Compound & Space group & System & Functional & Remark & Result & lab value \\
\hline
HgS (mercury(II) sulfide) & P6$_{3}$mc, hexagonal & - & PBEsol+D3(BJ) & - & volume 24.7 Å³/atom & HgS (F-43m): volume 25.05 Å³/atom (diffraction) \\
ordered Ge$_{0.3}$Si$_{0.7}$ & R3m, rhombohedral & - & GFN1-xTB (tight binding) & - & elastic stiffness coefficient c$_{13}$ 45.24 GPa; elastic stiffness coefficient c$_{33}$ 152.9 GPa; elastic stiffness coefficient c$_{44}$ 37.90 GPa; Hill-averaged Poisson ratio 0.275; empirical Vickers hardness estimate 6.499 GPa; longitudinal wave speed c$_{L}$ in a polycrystal 6.748 km/s & - \\
SnInO$_{3}$Br & Pmmm, orthorhombic & +1.6% biaxial strain in the (001) plane & PBEsol & - & maximum first-shell In–neighbour separation r$_{max}$ 2.000 angstrom; out-of-plane strain normal to (001) -0.427 % & - \\
Ga$_{4}$InP$_{3}$As$_{2}$ & R3m, rhombohedral & - & MACE-MPA-0+D3(BJ) (machine-learned potential) & - & heat of formation -0.32 eV atom⁻¹ & - \\
SnAl$_{4}$O$_{8}$ & C2/m, monoclinic & +1.5% biaxial strain in the (001) plane & rigid-ion Morse (force field) & - & E$_{strain}$ 5.464 meV per atom; average in-plane stress (σ$_{xx}$ + σ$_{yy}$)/2 (tensile > 0) 5.661 GPa & - \\
InS (indium(II) sulfide) & - & nanosheet, +1.5% biaxial strain in its plane & revPBE+D3(BJ) & - & VBM depth below vacuum 6.28 eV & - \\
Hf$_{7}$Sr & Pmm2, orthorhombic & +1.5% biaxial strain in the (001) plane & SevenNet-0 (machine-learned potential) & doubtful: it relaxed to a cell whose proportions differ from the given one's by over 8% & volume 24.9 Å³/atom & - \\
AuCuClI & Pmm2, orthorhombic & - & PBE+D3 & doubtful: it includes the strain energy of another functional's geometry & heat of formation -0.09 eV atom⁻¹ & - \\
FeSb$_{2}$ (iron diantimonide) & Pnnm, orthorhombic & -2.25% biaxial strain in the (010) plane & PBEsol & - & volume 18.6 Å³/atom & unstrained FeSb2 (Pnnm): volume 20.32 Å³/atom (diffraction) \\
Ba$_{3}$MgNb$_{2}$O$_{9}$ (barium magnesium niobium oxide) & P$\bar{3}$m1, trigonal & - & revPBE & - & heat of formation -2.77 eV atom⁻¹ & - \\
PtS & P42/mmc & +1.5% biaxial strain in the (100) plane & PBEsol & - & lattice parameter c 6.161 angstrom; crystal density 10.15 g/cm3; average nearest-neighbour interatomic distance 2.318 angstrom; minimum distance from Pt to its nearest neighbors 2.314 angstrom; maximum first-shell Pt–neighbour separation r$_{max}$ 2.329 angstrom; out-of-plane strain normal to (100) -1.453 % & unstrained PtS (cooperite, P42/mmc): density 10.254 g/cm³ (298 K, X-ray diffraction); unstrained PtS (tetragonal, B17, P42/mmc): a = 3.469, c = 6.109 Å \\
ordered W$_{0.5}$Mo$_{0.5}$O$_{3}$ & P42$_{1}$2, tetragonal & - & HSE06@PBE & - & theoretical minimum direct band gap 2.113 eV & - \\
Pb$_{6}$SeS$_{2}$Te$_{3}$ & P31m, trigonal & - & PET-OMat-S (machine-learned potential) & - & lowest q = 0 optical phonon frequency ν$_{opt}$ (minus sign if imaginary) -40.62 1/cm & - \\
ordered Mg$_{0.25}$Zn$_{0.75}$O & P3m1, trigonal & on the lattice of CdZn3O4 & AM05 & - & theoretical bandgap 1.03 eV & Mg0.25Zn0.75O (alloy, wurtzite, P63mc): band gap 3.8 eV (film, 300 K, optical absorption) \\
ordered TiGe$_{0.25}$Si$_{1.75}$ & C2, monoclinic & +3% uniaxial strain along [001] & PBEsol & doubtful: the average over energy may be far from the value at the Fermi level itself, and can even change the other way & DOS near E$_{F}$ (about ±0.4 eV) 0.357 states/eV per atom & - \\
TiNb3Co8 & P-4m2 & - & MACE-MPA-0 (machine-learned potential) & without LO-TO splitting & highest-frequency Γ mode without LO–TO splitting 331 1/cm & - \\